Computed values

NbWRu2Rh2 [Imm2] by HSE06 (remark: doubtful: this method may have relaxed the cell to another structure than the given one) => formation energy 0.10 eV atom⁻¹
MgCd3SeTe3 [Amm2] by WC => harmonic average of the effective mass of holes over crystal directions 0.216 mₑ
rhombohedral SrCa2Ga4O9 (strontium calcium gallium oxide) [R32], fixed SrCa2In4O9 cell by HSE06 => calculated Eg 2.57 eV
monoclinic BC2Ca3La6Pb3 [C2/m] by r²SCAN => density 6.319 g/cm3, mean NN distance 2.789 Å, unit cell dimension a 12.68 Å, unit-cell parameter b 7.405 Å, c lattice constant 9.013 Å, angle β between the conventional lattice vectors a and c 90.81 °
InF3 [R-3c] by r²SCAN => calculated Eg 5.07 eV; vs measured: band gap 8.2 eV
monoclinic AgH4C2N3Se2 [P2_1/c] by SevenNet-0+D3(BJ) (machine-learned potential) => frequency of the lowest Γ-point optical mode (negative values denote imaginary frequencies) 21.12 cm-1
tetragonal Pb2ZnS3 (lead zinc sulfide) [I4/mmm] by MACE-MPA-0 (machine-learned potential) (remark: without LO-TO splitting) => highest phonon wavenumber at q = 0 (without LO–TO splitting) 330 cm-1
monoclinic intermetallic MnFeCo3Ni3 [C2/m] by r²SCAN => net magnetic moment μ 1.74 μB per atom
orthorhombic AgAlS2 (silver aluminum sulfide) [Aem2] by PET-OMat-S (machine-learned potential) => energy per atom referenced to the I-42d atomic arrangement 64.46 meV atom⁻¹
KTlO [C2/m], -1.2% uniaxial strain along [010] by WC => effective mass of electrons 0.38 mₑ
RuCo2IrRh2Al6 [Pmm2] by r2SCAN+rVV10 => DOS near EF (about ±0.4 eV) 0.253 states/eV per atom
CrMoC2 [P-6m2] by PBEsol => Debye temperature from elastic constants 887.9 K
monoclinic O8SSeTe2 [Cm], [100] axis strained uniaxially by -2.4% by r²SCAN => average volume per atom 14.9 Å3/atom
cubic intermetallic Cu7In [Fm-3m] by rVV10 => DOS near EF (about ±0.2 eV) 0.236 states/eV per atom
Co2C [Pnnm], -2.25% uniaxial strain along [100], other dimensions held by PET-OMAD-S (machine-learned potential) => ΔE vs. the undeformed cell 5.367 meV atom⁻¹, uniaxial stress (tension positive) -8.878 GPa
beta-MoB [Cmcm], -0.8% uniaxial strain along [010] by PET-MAD-S 1.6 (machine-learned potential) => average volume per atom 10.3 Å3/atom; vs measured: unstrained MoB (I41/amd): volume 10.23 Å³/atom (diffraction)
orthorhombic BIn3P4 [Amm2] by MACE-MPA-0 (machine-learned potential) => Debye temperature from elastic constants 289.4 K
hexagonal CdSSeZn [P6_3mc] by vdW-DF-C09 => calculated Eg 1.22 eV; vs measured: Cd0.5Zn0.5S0.5Se0.5 (wurtzite, P63mc): band gap 2.43 eV (film, 300 K, optical transmission)
trigonal Ga2Ge2Te5 [P-3m1], under biaxial strain of -1% in the (0001) plane by LDA => calculated Eg 0.00 eV
β-O5V2 [P2_1/m], under biaxial strain of +2% in the (001) plane by B3PW91 => calculated Eg^dir 3.407 eV; vs measured: unstrained O5V2 (Pmmn): smallest direct gap 2.3 eV (powder, diffuse reflectance)
cubic KPbTa2O6 (potassium lead tantalum oxide) [Fm-3m], [110] axis strained uniaxially by +2% by SevenNet-0 (machine-learned potential) => average volume per atom 13.5 Å3/atom
monoclinic VBr3 (vanadium bromide) [C2/m], FM by rVV10 => net magnetic moment μ 0.50 μB per atom
trigonal Cl6Li2Te [P-31c] by LDA => E_rel (reference: P-31m ordering, 67% unlike pairs) -0.711 meV atom⁻¹
Hf2O3 [C2/m] by HSE06 => DOS near EF (about ±0.2 eV) 0.256 states/eV per atom
Sr2ScO3F [P4/nmm] by CAM-B3LYP => calculated Eg 8.23 eV; vs measured: Sr2ScO3F (K2MgF4-type layered perovskite, I4/mmm): band gap 5.38 eV (powder, diffuse reflectance spectroscopy)
monoclinic Y2FeC2 (yttrium iron carbide) [C2/m], ↑↓↑↓ spin stacking of (100) planes by LDA (remark: doubtful: it includes the strain energy of another functional's geometry) => energy relative to the ferromagnetically initialized state 18.04 meV per Fe atom
ZrPd8 [I4/mmm] by vdW-DF3-opt2 => calculated Eg 0.00 eV
monoclinic C10H18 [P2_1/c], external pressure of 1 GPa by TM => harmonic average of the effective mass of holes over crystal directions 2.448 mₑ
triclinic C16H24Cl2N2O4 [P-1], under biaxial strain of -1% in the (001) plane by r2SCAN+D3(BJ) => calculated Eg^dir 1.834 eV
orthorhombic Pb2CdSnTe4 (lead cadmium tin telluride) [Cccm] by AM05 => calculated Eg 0.00 eV
rhombohedral B2S4Sr [R-3] by PBEsol => compression modulus 28 GPa
monoclinic Ba3IrO6 (barium iridium oxide) [C2/m], under biaxial strain of +2.4% in the (010) plane by HSE06 => longest Ir–X distance (X = first-shell neighbor) 1.949 Å, (010) out-of-plane strain -2.313 %